Computed values

- BaLuCuSe₃ (Cmcm, orthorhombic): GGA-PBEsol volume 24.1 A^3/atom
- Mg₂Cd₂BeTe₅ (R3m, rhombohedral): GGA-PBEsol volume 31.4 A^3/atom
- MgZnHg₂S₄ (Cm, monoclinic): HISS volume 23.2 A^3/atom
- Nb₂Ru (P4/mmm, tetragonal): HSE volume 16.3 A^3/atom
- NaGaIn₂Cl₆ (R3̄, rhombohedral): rev-vdW-DF2 volume 25.6 A^3/atom
- CsO (Cmce): r²SCAN volume 26.3 A^3/atom [measured: CsO (Immm): volume = 26.11 Å³/atom (diffraction)]
- L21 MnPd₂In, under an applied pressure of 10 GPa: GGA-PBEsol volume 14.8 A^3/atom
- SrSnNb₂O₈ (C2/m, monoclinic): HSE12s volume 16.4 A^3/atom
- Pt5InP (P4/mmm): PET-OMat-S (machine-learned potential) volume 16.1 A^3/atom
- ZrAl₂ (P6/mmm, hexagonal), under uniaxial strain of -4.5% in the [11̄00] direction: AM05 volume 17.3 A^3/atom
- YPSe4 (P-1), at 1.5 GPa: MACE-MPA-0+D3(BJ) (machine-learned potential) volume 24.3 A^3/atom
- In₄AlP₄As (I4̄m2, tetragonal): PET-OMAD-S (machine-learned potential) volume 24.8 A^3/atom